Benchmark for Al2RhC4O4Cl7 (P-1)

Volume: calculated: r2SCAN+rVV10 21.76 Å³/atom | expt.: 23.80 Å³/atom (diffraction)